DFT results

| formula | space group | observed | functional | remark | calculated E_gap [eV] |
|---|---|---|---|---|---|
| CuHg2AlS4 | I-4 | - | DD-r2SCANH with spin-orbit coupling | - | 1.24 |
| Tl4OsO5 | I4 | - | rev-vdW-DF2 | - | 0.22 |
| GaAl3Se4 | P3m1 | - | HSE06 | - | 2.37 |
| Ge2Te3 | R-3m, No. 166 | - | GGA-PBEsol | - | 0.00 |
| In4K3Na3O12Sc2 | C2/m, No. 12 | - | HSEsol | - | 4.33 |
| AlGe2K3Na2S8 | P1, No. 1 | - | HSE06 | - | 3.73 |
| OSiZr | P4/nmm, No. 129 | - | GGA-PBEsol | - | 0.00 |
| Cu3RbSe2 | C2/m, No. 12 | - | HSE06 | - | 1.05 |
| L12 Ir3Ta | - | - | r²SCAN | - | 0.00 |
| Th2GeO6 | Ccce | - | HSE06 | - | 6.15 |
| O9Sr3V2W | P4/mmm, No. 123 | - | r²SCAN | - | 0.00 |
| Cu2HgSi2Te8Zn2 | P-4, No. 81 | - | HSE06 | - | 1.39 |
| In3La6Li3Se16Zn | R3c, No. 161 | - | r2SCANh | - | 2.97 |
| Ra3GaN3 | P21/c | - | HSE06 | - | 1.39 |
| LaNb7O19 | P321, No. 150 | - | HSE06 | - | 3.64 |
| Hf3Se5Te | P31m, No. 157 | - | HSE06 | - | 0.93 |
| AlLiS4Si | C2221, No. 20 | - | HSE06 | - | 3.58 |
| Cs4Nb7O42Ti4TlZr7 | P1, No. 1 | - | r2SCANh | - | 4.57 |
| arsenious sulfide | C2, No. 5 | As2S3 (amorphous, glass): optical gap = 2.39 eV (approximate) | HSE06 | - | 1.97 |
| Pd9Sb9Ti7 | C2, No. 5 | - | GGA-PBEsol | - | 0.00 |
| BH2NO | P21, No. 4 | - | HSE06+D3 | - | 6.18 |
| YGaN2 | I-42d | - | r²SCAN | - | 2.89 |
| Au2Br6LuTl | P1, No. 1 | - | HSEsol | - | 3.65 |
| LaO4Pt2 | I41/a, No. 88 | - | r²SCAN | - | 0.00 |
| HgO3Ta | P41212, No. 92 | - | GGA-PBEsol | - | 2.88 |
| Ni3Sn | Fm-3m | Ni3Sn (P63/mmc): band gap = 0 eV (a metal, no gap) | r²SCAN | - | 0.00 |
| Ba3Dy2Zn2As2O5 | P42/mnm | - | HSE06 | 4f levels left out | 0.69 |
| ClPS2Sn4 | C2, No. 5 | - | HSE06 | - | 1.02 |
| Cd2Mg6S7Se | I4/mmm, No. 139 | - | HSE06 | - | 1.24 |
| BiIn7Sb2Te6 | C2, No. 5 | - | r²SCAN | - | 0.60 |
| AgScTe2 | R3m, No. 160 | - | HSE06 | - | 1.02 |
| O6Sr3Y2 | P-3m1, No. 164 | - | r2SCAN+rVV10 | - | 4.00 |